Computed values

compound  symmetry  system  theory  remark  result  measured
VTaCSi  R3m  +1.2% biaxial strain in the (0001) plane  DFT-PBE  -  computed energy band gap 0.00 eV  -
ferroelectric orthorhombic zirconium dioxide  -  (001) biaxial strain, ε = -2%  DFT-r2SCAN  -  average volume per atom 11.1 Å3/atom  unstrained ZrO2 (Pca21): volume = 11.28 Å³/atom (diffraction)
Re1 S2 Se2 Sn1  P3m1  -  DFT-r2SCAN  doubtful: it includes the strain energy of another functional's geometry  E_f -0.14 eV atom⁻¹  -
spinel zinc gallate  -  uniaxially strained by +3% along [111], zero transverse strain  MACE-MPA-0 (machine-learned potential)  -  strain energy E_s 8.838 meV per atom; σ (uniaxial, tension positive) 8.572 GPa  -
S1 Se1 W1  P-6m2  (0001) biaxial strain, ε = -0.8%  HSE06@PBE  -  computed minimum direct band gap 2.155 eV  S1 Se1 W1 (alloy, P63/mmc): optical gap = 1.77 eV (1 layer, micro-photoluminescence peak)
H9 Re1 Sr1  P6_3/mmc  -  PET-OMat-S+D3(BJ) (machine-learned potential)  -  K_0 38 GPa  -
cubic cadmium sulphide  F-43m  +2% [111] uniaxial strain  DFT-HSE06  -  computed minimum direct band gap 1.689 eV  unstrained CdS (cubic, F-43m): band gap = 2.5 eV (298 K)
spinel Sc2MnS4  -  uniaxially strained by +1.6% along [001], zero transverse strain  DFT-PBE  -  net magnetic moment μ 0.71 μB per atom  -
Cd2 Te3 Zn1  Cm  -0.5% [001] uniaxial strain  DFT-PBE  -  largest Zn–ligand distance in the first coordination shell 2.743 angstrom; mean strain normal to the load axis 0.158 %  -
Al6 N5 P1  P3m1  -  PET-OMAD-S (machine-learned potential)  -  E_f -1.19 eV atom⁻¹  -
Ba3Ti2SnO9  Cmm2  -  DFT-r2SCAN  -  average electron effective mass 1.16 m_e  -
SnMoS4  P-6m2  -  optB88-vdW  doubtful: the gap is so narrow that the bands may be crossed or inverted  computed minimum direct band gap 1.180 eV  -